Calculated properties

| Compound | Symmetry | Case | Theory | Remark | Result | observed |
|---|---|---|---|---|---|---|
| Pt5Ni4Co | P4/mmm | +3.6% shear strain between [110] and [001] | PBEsol | - | mean distance to the nearest neighbour 2.559 Å; shortest distance from Pt to its first shell of neighbours 2.554 Å; longest distance from Pt to its first shell of neighbours 2.676 Å | - |
| UCoGa5 | P4/mmm | +1% biaxial strain in the (001) plane | HSE06 | - | volume 16.8 Å³/atom | unstrained UCoGa5 (P4/mmm): volume 17.24 Å³/atom (diffraction) |
| K₂HgSnSe₄ | I4̄2m, tetragonal | - | PBEsol | - | calculated band gap 1.48 eV | K2HgSnSe4 (tetragonal): band gap 2.01 eV |
| U₃RuRh₂Sn₃ | P6̄, hexagonal | under biaxial strain of +0.5% in the (0001) plane | PBEsol | - | lattice constant a 7.265 Å; lattice constant c 3.965 Å; density 12.62 g/cm³; mean distance to the nearest neighbour 2.786 Å; shortest distance from U to its first shell of neighbours 2.914 Å; longest distance from U to its first shell of neighbours 3.321 Å | - |
| RbK₄CuBi₂ | R3̄m, rhombohedral | - | PET-MAD-S 1.6 (machine-learned potential) | - | volume 38.0 Å³/atom | - |
| trilead tetraoxide | Pbam, orthorhombic | at 6 GPa | HISS | - | mean electron effective mass 0.47 m_e | - |
| Co₅Al₄Ge | P4/mmm, tetragonal | ferromagnetic order | PBEsol | - | volume 11.4 Å³/atom | - |
| C₁₄H₁₀N₄O₄ | P1̄, triclinic | at 1.5 GPa | DSH | - | calculated smallest direct gap 6.378 eV | - |
| TaW₂Se₄Te₂ | P3m1, trigonal | - | rVV10 | - | formation energy -0.32 eV/atom | - |
| ScTiCu4 | P4/mmm | - | PBEsol | - | formation energy -0.19 eV/atom | - |
| H₃Se₂ | P1, triclinic | - | r²SCAN+D3(BJ) | doubtful | hole mass (harmonic mean over directions) 2.194 m_e | - |
| Sc₆AlGaO₂ | Fmmm, orthorhombic | ε_[010] = -1%, uniaxial | r²SCAN | - | volume 16.9 Å³/atom | - |
| CrRh4 | I4/m | - | PBEsol+SOC | doubtful: the run may have ended in a false, metastable or unconverged electronic or spin state | density of states within about 0.2 eV of the Fermi level 1.396 states/eV per atom; largest spin moment on one atom 0.001 μB | - |
| In₃PAsSb | P3m1, trigonal | - | PBEsol | - | density 5.402 g/cm³; mean distance to the nearest neighbour 2.626 Å; lattice constant a 4.355 Å; lattice constant c 10.71 Å; mean distance from the In site to its 4 nearest neighbours 2.673 Å | - |
| TiCo₂Al | P4/mmm, tetragonal | - | r²SCAN | doubtful | volume 12.3 Å³/atom | - |
| RbY₂TlSe₄ | P6̄m2, hexagonal | under biaxial strain of -1% in the (112̄0) plane | r²SCANh | - | calculated band gap 2.54 eV | - |